Computed values

Formula, Symmetry, Case, measured, Theory, Remark, Result
GeSiN2O, Cm, (001) in-plane biaxial strain of -1%, -, GGA-PBE, -, frequency of the lowest Γ-point optical mode (negative values denote imaginary frequencies) 208.5 1/cm
HfSSe, -, free-standing 2D crystal, -, HSE06 hybrid DFT, doubtful, EA 4.75 eV
1T-SnSe2, -, -, -, MACE-MPA-0+D3(BJ) (machine-learned potential), -, frequency of the lowest Γ-point optical mode (negative values denote imaginary frequencies) 116.8 1/cm
2H-SiC, -, (11-20) in-plane biaxial strain of -2%, unstrained SiC (P63mc): volume 10.34 Å³/atom (diffraction), MACE-MPA-0 (machine-learned potential), -, volume 10.3 Å³ per atom
fcc Pd, -, -, -, revPBE, -, electronic density of states near the Fermi level (within about 0.2 eV) 2.267 states/eV per atom; average electron speed at the Fermi level 2.689 10⁵ m/s
La3FeAl2O9, P4/mmm, -, -, PET-OMat-S (machine-learned potential), -, volume 11.2 Å³ per atom
Y2Zn17, R-3m, -, "a = 8.972, c = 13.141 Å (diffraction)", GGA-PBEsol, -, lattice parameter a 8.812 angstrom; unit-cell edge length c 12.88 angstrom; calculated density 7.414 g/cm^3; average distance from each atom to its closest neighbor 2.579 angstrom; shortest Y–neighbor distance in the first coordination shell 3.040 angstrom; distance from yttrium to the furthest atom in its first coordination sphere 3.379 angstrom
Pb2NbZrO6, P4/mmm, -, -, GGA-PBEsol, -, calculated density 8.417 g/cm^3; average distance from each atom to its closest neighbor 2.198 angstrom; lattice parameter a 4.091 angstrom; unit-cell edge length c 8.188 angstrom; avg. NN distance at the Nb site (6 neighbors) 2.028 angstrom
NbMoNi6, P-6m2, -, -, r2SCAN meta-GGA, -, calculated band gap 0.00 eV
GaAlN2, P3m1, -, -, HSEsol, -, calculated band gap 4.19 eV
PbSnHfTiO6, F-43m, at 3 GPa, -, GGA-PBE, -, volume 13.0 Å³ per atom
Ge2SSe, -, free-standing 2D crystal, -, LAK, -, VBM depth below vacuum 4.71 eV
TaSbO5, I4mm, -, -, PW91, -, volume 19.2 Å³ per atom
CuZnO2, P3m1, -, -, GGA-PBE, -, volume 12.0 Å³ per atom
CuAu-type PtNi, -, at 8 GPa, -, SevenNet-0 (machine-learned potential), without LO-TO splitting, maximum zone-center phonon frequency (no LO-TO splitting) 230 1/cm
HfZrO4, P2_1/m, -, -, PBE+rVV10L, -, calculated band gap 4.25 eV
Li, Im-3m, -, C44 9.9 GPa, DFT-LDA, -, elastic modulus C44 14.20 GPa
InGaAl2P4, R3m, (0001) in-plane biaxial strain of -2%, -, PET-OMAD-S (machine-learned potential), without LO-TO splitting, maximum zone-center phonon frequency (no LO-TO splitting) 460 1/cm
In3GaP4, Amm2, -, -, GGA-PBEsol, -, transverse sound velocity vt of the polycrystalline aggregate 2.770 km s⁻¹; θD^el 318.5 K
HfTi2MoSi8, Pm, -, -, r2SCAN meta-GGA, -, avg. NN distance at the Mo site (10 neighbors) 2.688 angstrom
InGaAlP3, C222_1, -, -, GGA-PBEsol, -, harmonic average of the effective mass of holes over crystal directions 0.237 m₀; Hill shear modulus 41.95 GPa; isotropic Young's modulus in the Voigt–Reuss–Hill (VRH) scheme 106.9 GPa; highest Γ-point phonon frequency of the simulation cell 418.0 1/cm; energy per atom referenced to the Imm2 atomic arrangement 0.555 meV/atom
AlVO4, I-4m2, (100) in-plane biaxial strain of -0.5%, -, CHGNet 0.3.0 (machine-learned potential), -, volume 10.5 Å³ per atom
Pb3Sn2Se2Te3, I4mm, -3% [110] uniaxial strain, -, GGA-PBE, doubtful: the gap is so narrow that the bands may be inverted, harmonic average of the effective mass of holes over crystal directions 0.221 m₀
MnFeCo6, P4/mmm, (100) in-plane biaxial strain of +1.2%, -, GGA-PBEsol, -, electronic density of states near the Fermi level (within about 0.2 eV) 1.577 states/eV per atom; largest local magnetic moment (spin contribution) 2.520 μB; strain energy per atom 2.198 meV/atom; half-trace of the in-plane stress tensor (compression negative) 3.211 GPa
Ag3Sb, P-6m2, "+2% biaxial strain in the (0001) plane, other dimensions held", "unstrained Ag3Sb (phase not stated): band gap 0 eV (metallic, no gap)", LAK, -, calculated band gap 0.00 eV
BiGaSe2Te, R3m, -, -, MACE-MPA-0 (machine-learned potential), doubtful: it includes the strain energy of another functional's geometry, formation energy from the elements -0.32 eV per atom
In2TeSe, Cm, under +2.25% shear between [001] and [010], -, SevenNet-l3i5+D3(BJ) (machine-learned potential), -, strain energy per atom 0.699 meV/atom; shear stress 0.307 GPa
ScAlN2, R-3m, (11-20) in-plane biaxial strain of +1%, -, GGA-PBE, doubtful, me* 0.38 m₀
PbV2O6, C2/m, "(001) in-plane biaxial strain of +1.5%, no out-of-plane cell relaxation", -, rev-vdW-DF2, -, average distance from each atom to its closest neighbor 1.809 angstrom; shortest V–neighbor distance in the first coordination shell 1.647 angstrom; distance from vanadium to the furthest atom in its first coordination sphere 1.695 angstrom
Mg5Cd3S8, P-4, +1% axial strain along [100] at fixed cross-section, -, GGA-PBEsol, -, average distance from each atom to its closest neighbor 2.467 angstrom; shortest S–neighbor distance in the first coordination shell 2.449 angstrom; distance from sulfur to the furthest atom in its first coordination sphere 2.535 angstrom
Zr3Ge3N8, C2, "+1% biaxial strain in the (100) plane, other dimensions held", -, GGA-PBEsol, -, me* 0.66 m₀
Nb3Mn8Al, P3m1, "(0001) in-plane biaxial strain of -3%, no out-of-plane cell relaxation", -, GGA-PBE, doubtful, strain energy per atom 41.91 meV/atom